DFT results

| compound | space group | case | theory | remark | result | experimental value |
|---|---|---|---|---|---|---|
| rhombohedral InGeSe | R-3m, rhombohedral | temperature: 300 | Boltzmann equation in the hybrid HSE06+D3 | - | mean phonon thermal conductivity at 300 K from Boltzmann transport with the HSE06 hybrid functional 11.98 W m⁻¹ K⁻¹; HSE06-BTE phonon thermal conductivity at 300 K, minimised over all directions 2.73 W m⁻¹ K⁻¹; κL,max/κL,min at 300 K (HSE06, BTE) 6.08; average phonon linewidth as a percentage of frequency at 300 K from a BTE calculation at the HSE06 level 0.50 %; wave-like tunneling fraction of κL at 300 K from the Boltzmann transport equation with HSE06 0.00 % | - |
| orthorhombic MgZnPtO4 | Imma, orthorhombic | temperature: 300 | Boltzmann equation in the hybrid HSE06 | - | mean phonon thermal conductivity at 300 K from Boltzmann transport with the HSE06 hybrid functional 33.82 W m⁻¹ K⁻¹; HSE06-BTE phonon thermal conductivity at 300 K, minimised over all directions 25.04 W m⁻¹ K⁻¹; κL,max/κL,min at 300 K (HSE06, BTE) 1.99; average phonon linewidth as a percentage of frequency at 300 K from a BTE calculation at the HSE06 level 0.80 %; wave-like tunneling fraction of κL at 300 K from the Boltzmann transport equation with HSE06 1.00 % | - |
| calcite-type ScBO3 | R-3c | temperature: 300 | Boltzmann equation in the hybrid HSE06 | - | mean phonon thermal conductivity at 300 K from Boltzmann transport with the HSE06 hybrid functional 18.42 W m⁻¹ K⁻¹; HSE06-BTE phonon thermal conductivity at 300 K, minimised over all directions 17.70 W m⁻¹ K⁻¹; κL,max/κL,min at 300 K (HSE06, BTE) 1.06; average phonon linewidth as a percentage of frequency at 300 K from a BTE calculation at the HSE06 level 1.07 %; wave-like tunneling fraction of κL at 300 K from the Boltzmann transport equation with HSE06 2.18 % | thermal conductivity = 23 W/(m K) (along c, 300 K, absolute steady-state longitudinal heat flow) |
| Cd2SiO5 | Imm2 | temperature: 300 | Boltzmann equation in the hybrid HSE06 | - | mean phonon thermal conductivity at 300 K from Boltzmann transport with the HSE06 hybrid functional 2.65 W m⁻¹ K⁻¹; HSE06-BTE phonon thermal conductivity at 300 K, minimised over all directions 2.45 W m⁻¹ K⁻¹; κL,max/κL,min at 300 K (HSE06, BTE) 1.13; average phonon linewidth as a percentage of frequency at 300 K from a BTE calculation at the HSE06 level 3.75 %; wave-like tunneling fraction of κL at 300 K from the Boltzmann transport equation with HSE06 7.84 % | - |
| defect chalcopyrite ZnAl2Te4 | - | temperature: 300 | Boltzmann equation in the hybrid HSE06 | - | mean phonon thermal conductivity at 300 K from Boltzmann transport with the HSE06 hybrid functional 5.82 W m⁻¹ K⁻¹; HSE06-BTE phonon thermal conductivity at 300 K, minimised over all directions 5.57 W m⁻¹ K⁻¹; κL,max/κL,min at 300 K (HSE06, BTE) 1.14; average phonon linewidth as a percentage of frequency at 300 K from a BTE calculation at the HSE06 level 0.76 %; wave-like tunneling fraction of κL at 300 K from the Boltzmann transport equation with HSE06 0.62 % | - |
| orthorhombic SiNCl | Pca21, orthorhombic | temperature: 300 | Boltzmann equation in the hybrid HSE06+D3 | - | mean phonon thermal conductivity at 300 K from Boltzmann transport with the HSE06 hybrid functional 13.64 W m⁻¹ K⁻¹; HSE06-BTE phonon thermal conductivity at 300 K, minimised over all directions 1.15 W m⁻¹ K⁻¹; κL,max/κL,min at 300 K (HSE06, BTE) 19.25; average phonon linewidth as a percentage of frequency at 300 K from a BTE calculation at the HSE06 level 0.82 %; wave-like tunneling fraction of κL at 300 K from the Boltzmann transport equation with HSE06 1.59 % | - |
| orthorhombic Ba2IrO5 | Pnma, orthorhombic | temperature: 300 | Boltzmann equation in the hybrid HSE06 | without scattering by spins | mean phonon thermal conductivity at 300 K from Boltzmann transport with the HSE06 hybrid functional 1.16 W m⁻¹ K⁻¹; HSE06-BTE phonon thermal conductivity at 300 K, minimised over all directions 0.71 W m⁻¹ K⁻¹; κL,max/κL,min at 300 K (HSE06, BTE) 2.58 | - |
| rhombohedral MgNi4O8 | R-3m, rhombohedral | temperature: 300 | Boltzmann equation in the hybrid HSE06 | without scattering by spins, k-mesh untested | mean phonon thermal conductivity at 300 K from Boltzmann transport with the HSE06 hybrid functional 30.73 W m⁻¹ K⁻¹; HSE06-BTE phonon thermal conductivity at 300 K, minimised over all directions 8.44 W m⁻¹ K⁻¹; κL,max/κL,min at 300 K (HSE06, BTE) 4.96 | - |